Pd2Pb2As in Cmc21; r2SCAN+rVV10; enthalpy of formation: -0.29 eV/atom
tetragonal ThGeTe in I4/mmm, no. 139; PBEsol; enthalpy of formation: -1.02 eV/atom
orthorhombic ZnCaSrF₆ in Cmc2₁, no. 36; r2SCAN; enthalpy of formation: -3.67 eV/atom
Li2O in Fm-3m; r2SCAN; enthalpy of formation: -1.98 eV/atom; vs experiment: formation enthalpy = -142.6 kcal/mol (anti-fluorite, 298 K)
L12 Al₃Zr in Pm3̄m, no. 221; r2SCAN; enthalpy of formation: -0.50 eV/atom; vs experiment: Al3Zr (D023 tetragonal (tI16), I4/mmm): formation enthalpy = -206.4 kJ/mol, or -0.5348 eV/atom (298 K, solution calorimetry in liquid Al)
monoclinic ZrHf₂TlS₆ in Cm, no. 8; r2SCAN; enthalpy of formation: -1.65 eV/atom